{"formula": "C14 Mg2Lu", "xc": "PET-OMAD-S (machine-learned potential)", "bulk modulus [GPa]": 47}
{"formula": "orthorhombic ordered Mg1.5Zn0.5SnO4", "sg": "Imm2", "xc": "r²SCAN", "unit-cell edge length a [Å]": 6.027, "lattice parameter b [Å]": 6.218, "lattice parameter c [Å]": 8.592}
{"formula": "tetragonal ordered CaCd0.5Hg0.5Ge", "sg": "P-4m2", "xc": "PBEsol", "calculated band gap [eV]": 0.00}
{"formula": "CaAuAs", "sg": "P-6m2", "xc": "MACE-MPA-0 (machine-learned potential)", "remark": "without LO-TO splitting", "top zone-centre optical mode [cm-1]": 176}
{"formula": "monoclinic ScGeSbTe4", "sg": "Cm", "case": "V_{Sc}⁰ center (site 2 of 2), 42-atom supercell, referenced to the pure elements", "xc": "vdW-DF-cx", "remark": "doubtful: it includes the strain energy of another functional's geometry", "defect formation enthalpy ΔHf [eV]": 4.01}
{"formula": "rhombohedral ordered Ga0.4Al0.6", "sg": "R-3m", "xc": "HSE06", "remark": "doubtful: it includes the strain energy of another functional's geometry", "formation energy [eV per atom]": 0.04}
{"formula": "rhombohedral Co2Pt2Ni3", "sg": "R-3m", "case": "(11-20) face, 5.2 Å thick film", "xc": "PBEsol", "surface energy σ [J/m^2]": 2.38}
{"formula": "monoclinic SrGaTaO5", "sg": "C2/c", "xc": "HSE06", "V/N [Å³ per atom]": 13.7}
{"formula": "cubic MoZn6", "sg": "Fm-3m", "case": "Au_{Zn} center, substitution level 1/24", "xc": "optB88-vdW", "electronic density of states near the Fermi level (within about 0.4 eV) [states/eV per atom]": 0.625}
{"formula": "LiO3", "sg": "Imm2", "case": "(100) surface, 8.2 Å film", "xc": "r²SCAN", "mean NN distance [Å]": 1.510, "extent of the slab's atomic coordinates along the surface normal [Å]": 6.791, "minimum interatomic distance [Å]": 1.332}
{"formula": "Sr2IrN2", "sg": "I4/mmm", "case": "(001) surface, 18.6 Å film", "xc": "HSE06", "calculated band gap [eV]": 0.00}
{"formula": "SrZn2P2", "sg": "P-3m1", "case": "(11-20) surface, 8.1 Å film", "xc": "HSE06", "electron affinity [eV]": 2.35}
{"formula": "Ga3B5N7As", "sg": "R3m", "case": "Be substituting for B (site 3 of 5), 20% Be", "xc": "MS0", "electronic density of states near the Fermi level (within about 0.4 eV) [states/eV per atom]": 0.145}
{"formula": "tetragonal ordered Mg0.5Hg0.25Zn0.25Se", "sg": "I-42m", "case": "(100) face, 14.8 Å thick film", "xc": "HSEsol", "electron affinity [eV]": 4.03}
{"formula": "YSc4Ir5", "sg": "P4/mmm", "xc": "r²SCAN", "formation energy [eV per atom]": -1.06}
{"formula": "orthorhombic ScPdGa", "sg": "Pnma", "case": "(001) face, 3.7 Å thick film", "xc": "SOGGA", "work function Φ [eV]": 4.25}
{"formula": "V2CoNi2Si4", "sg": "I4mm", "case": "(100) surface, 3.8 Å film", "xc": "HSE06", "work function Φ [eV]": 4.49}
{"formula": "orthorhombic CaMg2Ir", "sg": "Cmcm", "xc": "v2-sregTM", "electronic density of states near the Fermi level (within about 0.2 eV) [states/eV per atom]": 0.430}
{"formula": "α-AgGaO2", "sg": "R-3m", "experiment": "a = 2.991, c = 18.555 Å (3-layer polytype, powder XRD)", "xc": "HSE06", "unit-cell edge length a [Å]": 2.997, "lattice parameter c [Å]": 18.56, "crystallographic density Dx [g/cm³]": 7.230, "mean NN distance [Å]": 2.022, "mean interatomic distance between gallium and its 6 nearest neighbouring atoms [Å]": 1.997}
{"formula": "tetragonal BeZnGe2As4", "sg": "I-4", "xc": "PET-MAD-S 1.6 (machine-learned potential)", "V/N [Å³ per atom]": 21.2}
{"formula": "Cu3Au-type NbIr3", "case": "Si_{Ir} center, substitution level 1/24", "xc": "PBEsol", "electronic density of states near the Fermi level (within about 0.4 eV) [states/eV per atom]": 0.396}
{"formula": "tetragonal LaPd4Sn2", "sg": "P42/mnm", "case": "(100) face, 4.0 Å thick film", "xc": "WC", "electronic density of states near the Fermi level (within about 0.2 eV) [states/eV per atom]": 0.779}
{"formula": "NbNi2Sn", "sg": "Fm-3m", "case": "In substituting for Sn, 1 in 8", "xc": "LDA", "remark": "doubtful: it includes the strain energy of another functional's geometry", "ΔE_sub [eV]": -0.09}
{"formula": "Mg2YAs2", "case": "slab model of the (11-20) surface, film thickness ~11 Å, plane indexed on the ordered lattice, Cd replacing the outermost Mg atoms", "xc": "LDA", "work function Φ [eV]": 4.30}
{"formula": "Zr2FeNi9", "sg": "P4/mmm", "xc": "r²SCAN", "unit-cell edge length a [Å]": 3.669, "lattice parameter c [Å]": 10.85}
{"formula": "orthorhombic Sr2AgCu3As4", "sg": "C222", "case": "Li_{Cu} center (4-fold site), substitution level 1/9", "xc": "HISS", "electronic density of states near the Fermi level (within about 0.4 eV) [states/eV per atom]": 0.226}
{"formula": "cubic Ba3InO", "sg": "Pm-3m", "xc": "r2SCAN+D3(BJ)-ATM", "electronic density of states near the Fermi level (within about 0.4 eV) [states/eV per atom]": 0.750}
{"formula": "orthorhombic IrCoRhAl4", "sg": "Amm2", "xc": "r²SCAN", "V/N [Å³ per atom]": 14.1}
{"formula": "tetragonal Ge", "sg": "P42/mnm", "case": "V_{Ge}⁰ center (site 2 of 2), 48-atom supercell, referenced to the pure elements", "xc": "MS2", "remark": "doubtful: it includes the strain energy of another functional's geometry", "defect formation enthalpy ΔHf [eV]": 3.21}
{"formula": "CaCoMnGe2", "sg": "I-4m2", "case": "(100) surface, 5.9 Å film", "xc": "r²SCAN", "electronic density of states near the Fermi level (within about 0.2 eV) [states/eV per atom]": 0.509, "maximum local spin moment [μ_B]": 3.524}
{"formula": "Pb2HgF6", "sg": "Immm", "case": "(001) surface, 12.2 Å film", "xc": "PBEsol", "calculated band gap [eV]": 2.86}
{"formula": "triclinic ordered Ta0.5Nb0.5C", "sg": "P-1", "case": "V_{C}⁰ center (site 1 of 5), 32-atom supercell, referenced to the pure elements", "xc": "PBEsol", "defect formation enthalpy ΔHf [eV]": 0.44}